First-principles data

crystal & symmetry & system & functional & result & lab value \\
\hline
tetragonal Fe$_{3}$Ni$_{2}$(105) slab & #139 & - & DFT (r2SCAN) & work function φ 4.86 eV & - \\
hexagonal CaYIn(11-24) slab & #194 & slab: large & DFT (r2SCAN) & oxygen adsorption energy calculated with the r²SCAN functional -4.03 eV & - \\
cubic Sc$_{16}$Cu$_{32}$Ga$_{15}$N & #229 & - & DFT (PBEsol) & formation energy from the elements -0.34 eV per atom & - \\
triclinic Ca$_{16}$Sn$_{15}$AsO$_{48}$ & #2 & - & DFT (r2SCAN) & compression modulus 165 GPa & - \\
tetradymite-type Bi2Te2Se & R-3m & - & GLLB-SC & calculated difference between the direct and fundamental band gaps (GLLB-SC) 0.00 eV & - \\
tetragonal KMoO(PO$_{4}$)Cl & #129 & - & r2SCAN+U & highest magnetic moment on any atom 0.42 Bohr magnetons; saturation magnetic polarisation J$_{s}$ 0.00 T; ferromagnetic stabilization energy relative to the lowest competing magnetic order -2 meV per magnetic atom & KMoO(PO4)Cl (C2/m): ordered moment = 0.54 μB (for Mo, 1.5 K, neutron powder diffraction) \\
tetragonal TaRuPd$_{2}$ & #139 & - & DFT (r2SCAN) & compression modulus 245 GPa & - \\
orthorhombic Mn$_{2}$CoGe(112) slab & #44 & - & DFT (r2SCAN) & fluorine adsorption energy calculated with the r²SCAN functional -1.28 eV & - \\